Simulation summary

Within rSCAN, monoclinic SnGeBi₂Se₅(010) in Cm (8.7 Å film) (remark: doubtful: it includes the strain energy of another functional's geometry) is found to have a surface energy σ of 0.22 J m⁻². Within PET-OMat-S (machine-learned potential), Cs6AlSb3 in P21/m is found to have a cell volume per atom of 46.8 Å^3/atom. Experiment gives it a volume of 44.02 Å³/atom (diffraction). monoclinic ordered Cs₀.₆₂₅Na₀.₃₇₅Te in Cm was studied in PET-OMat-S+D3(BJ) (machine-learned potential), where its formation energy from the elements equals -0.78 eV atom⁻¹. Within r²SCAN, a neutral barium vacancy defect (Vac_Ba) (next to 3 Au) in tetragonal AgAu₅Ba₈ in I4̄ (28-atom cell) is found to have a mean outward displacement of first-shell atoms from the defect site of 0.306 Å and a largest displacement magnitude among host-lattice atoms of 0.673 Å. A neutral oxygen vacancy defect (Vac_O) in tetragonal SnGdO in P4/nmm (24-atom cell, from the pure elements) was studied in PBEsol, where its formation energy equals 5.77 eV. Within r²SCAN, orthorhombic ScCaAsO in Pmma is found to have a lattice parameter along the a axis of 6.120 Å, a b-axis lattice constant of 4.039 Å and a c-axis lattice parameter of 6.675 Å. A zirconium dopant on a thorium site (Zr_Th) in orthorhombic Al₂Th₂C₃ in Pnnm (1 in 8) was studied in AM05 (remark: doubtful: it includes the strain energy of another functional's geometry), where its substitution energy equals 0.43 eV. The (110) surface of Ti3VCo4 in P4/mmm (6.2 Å film) was studied in r²SCAN (remark: doubtful), where its surface energy σ equals 2.41 J m⁻². A cadmium dopant on a copper site (Cd_Cu) in monoclinic Cu₂YO₄ in C2/c (1 in 8) was studied in PBEsol (remark: doubtful: it relaxed to a cell whose proportions differ from the given one's by over 8%), where its substitution energy equals -0.18 eV. Within PBEsol, monoclinic Ga₅AlP₄As₂ in Cm is found to have a cell volume per atom of 21.0 Å^3/atom. A bismuth dopant on a tin site (Bi_Sn) in a sheet of SnZrS₄ (1 in 6) was studied in r²SCAN, where its lattice parameter along the a axis equals 3.690 Å, its b-axis lattice constant equals 6.472 Å, its distance between the outermost atomic planes equals 3.074 Å, its doped-site bond distance d_avg, averaged over the 6 nearest neighbours equals 2.709 Å and its relative variation of the area per atom equals 0.967 %. Within HSE06, the (11-20) surface of Na2ZrTeO6 in R-3 (5.5 Å film) is found to have a calculated minimum direct energy gap of 4.280 eV. A neutral palladium vacancy defect (Vac_Pd) (11-fold site) in tetragonal SnPd₅Se in P4/mmm (28-atom cell, from the pure elements) was studied in HSE06 (remark: doubtful: it includes the strain energy of another functional's geometry), where its formation energy equals 0.71 eV. Within HSE06, tetragonal BaSiN₂ in I4̄2d is found to have a calculated E_gap of 3.33 eV. Experimentally, BaSiN2 (Cmce) has a band gap of 4.1 eV (powder, diffuse reflectance). A zinc dopant on a germanium site (Zn_Ge) in monoclinic Ga₂Sr₃GeSi in C2 (1 in 5) was studied in PET-OMAD-S (machine-learned potential), where its substitution energy equals 1.12 eV. A (101̄1)-oriented film of Pt₄Co (about 7 Å thick ({733} on the underlying cubic axes), with Ni for the outermost Pt) was studied in HSE06, where its magnetic moment per atom equals 0.86 μB per atom. A molybdenum dopant on a silicon site (Mo_Si) in CdI2-type SiS₂ (1 in 9) was studied in PET-OMat-S (machine-learned potential) (remark: doubtful: it includes the strain energy of another functional's geometry), where its substitution energy equals 0.87 eV. Within r2SCAN+D3(BJ), a free-standing 2D crystal of monoclinic V₃WSe₈ in Cm (2 layers) is found to have an average nearest-neighbor distance ⟨d_NN⟩ of 2.489 Å, a distance between the outermost atomic planes of 9.593 Å and an average spacing between adjacent layers of 6.335 Å. Within PBEsol, orthorhombic AgScSe₂(001) in P2₁2₁2₁ (6.5 Å film) is found to have a valence band maximum below the vacuum level of 6.01 eV. tetragonal MoNb₅Ti₂(100) in I4/mmm (9.1 Å film) was studied in rev-vdW-DF2, where its density of electronic states g(E) within roughly 0.2 eV on either side of the Fermi level equals 1.419 states/eV per atom. Within r2SCAN+rVV10, a neutral iron vacancy defect (Vac_Fe) (next to 4 Fe, 6 Ni and 2 Pd) in orthorhombic Ni₅PdFe₆ in Cmmm (36-atom cell, from the pure elements) is found to have a formation energy of 1.83 eV. Within r²SCAN, an antimony dopant on a bismuth site (Sb_Bi) in tetragonal Bi₂Pd₄Ba in P4₂/mnm (1 in 8) is found to have a lattice parameter along the a axis of 8.635 Å, a c-axis lattice parameter of 4.176 Å, a doped-site bond distance d_avg, averaged over the 6 nearest neighbours of 2.723 Å and an atomic volume change ΔΩ/Ω_0 of -0.756 %. Within HSE06, tetragonal Pd₅LaCaP₂ in P4/mmm is found to have a density of electronic states g(E) within roughly 0.4 eV on either side of the Fermi level of 0.165 states/eV per atom. Within HSE06, orthorhombic SrBa₃Se₃Te in Immm is found to have a mean bond length at the Sr site for 6-fold coordination of 3.298 Å.